crystal	space group	system	functional	remark	result	experimental value
Mg3Sn	P63/mmc	(0001) surface, 7.8 Å film	DFT-PBEsol	doubtful	electronic density of states near the Fermi level (within about 0.2 eV) 0.591 states/eV per atom	-
MgZnO2	R-3m	-	SevenNet-l3i5 (machine-learned potential)	-	mean atomic volume 9.9 Å^3/atom	-
BiSbTe3	P2/m	sheet, 2 layers	HSE06@PBE	-	theoretical E_gap 0.70 eV	-
wurtzite cadmium(II) telluride	-	(10-10) surface, 16.2 Å film	HSE06@PBE	-	theoretical Eg (direct) 1.687 eV	CdTe (wurtzite, P63mc): band gap = 1.53 eV (nanostructure, micro-photoluminescence)